{"compound": "ordered Sn0.25Ge0.75Se", "space_group": "Pm, No. 6", "system": "uniaxial strain ε = -1.2% along [010]", "method": "rev-vdW-DF2", "average volume per atom [Å³/atom]": 24.5}
{"compound": "Ti3Al5", "space_group": "P4/mmm, No. 123", "method": "PET-OMAD-S (machine-learned potential)", "average volume per atom [Å³/atom]": 15.6}
{"compound": "ordered W0.75Mo0.25S0.25Se1.75", "space_group": "P3m1, No. 156", "method": "GFN1-xTB (tight binding)", "average volume per atom [Å³/atom]": 18.7}
{"compound": "ordered NiGe0.5Si0.5", "space_group": "P21/m, No. 11", "system": "-2.4% equibiaxial strain in (001)", "method": "MACE-MPA-0 (machine-learned potential)", "average volume per atom [Å³/atom]": 12.6}
{"compound": "Al2NP", "space_group": "R3m", "system": "+1.5% biaxial strain in the (0001) plane", "method": "MACE-MPA-0 (machine-learned potential)", "average volume per atom [Å³/atom]": 15.5}
{"compound": "Ni3B", "space_group": "R-3c, No. 167", "method": "PBE", "average volume per atom [Å³/atom]": 10.1, "observed": "Ni3B (Pnma): volume = 9.48 Å³/atom (293 K, diffraction)"}
{"compound": "Co2Ni3Si10", "space_group": "R-3m, No. 166", "system": "-1.6% equibiaxial strain in (0001)", "method": "MACE-MPA-0 (machine-learned potential)", "average volume per atom [Å³/atom]": 13.0}
{"compound": "AlAsO4", "space_group": "I-4", "method": "PBEsol", "average volume per atom [Å³/atom]": 16.5, "observed": "AlAsO4 (P3121): volume = 13.68 Å³/atom (diffraction)"}
{"compound": "rocksalt MgSe", "space_group": "Fm-3m, No. 225", "method": "rSCAN", "average volume per atom [Å³/atom]": 20.3}
{"compound": "WCrB8", "space_group": "C2/m, No. 12", "system": "-4.5% equibiaxial strain in (100)", "method": "PBE", "average volume per atom [Å³/atom]": 7.5}
{"compound": "WS3", "space_group": "P4/nmm, No. 129", "system": "under 1.5 GPa", "method": "PBE+D3(BJ)", "average volume per atom [Å³/atom]": 26.9}
{"compound": "AlB2-type CrB2", "method": "PET-OMat-S (machine-learned potential)", "average volume per atom [Å³/atom]": 7.6, "observed": "volume = 7.82 Å³/atom (diffraction)"}
{"compound": "L12 TaIr3", "method": "PBEsol", "average volume per atom [Å³/atom]": 14.6, "observed": "volume = 14.70 Å³/atom (diffraction)"}
{"compound": "rocksalt CdTe", "method": "optB88-vdW", "average volume per atom [Å³/atom]": 28.7, "observed": "CdTe (F-43m): volume = 34.01 Å³/atom (diffraction)"}
{"compound": "ZrGeO4", "space_group": "Pmn21", "method": "MACE-MPA-0+D3(BJ) (machine-learned potential)", "average volume per atom [Å³/atom]": 11.3, "observed": "ZrGeO4 (I41/a): volume = 10.41 Å³/atom (diffraction)"}
{"compound": "NdCoB2", "space_group": "Pmn21", "method": "PET-OMat-S (machine-learned potential)", "average volume per atom [Å³/atom]": 13.0}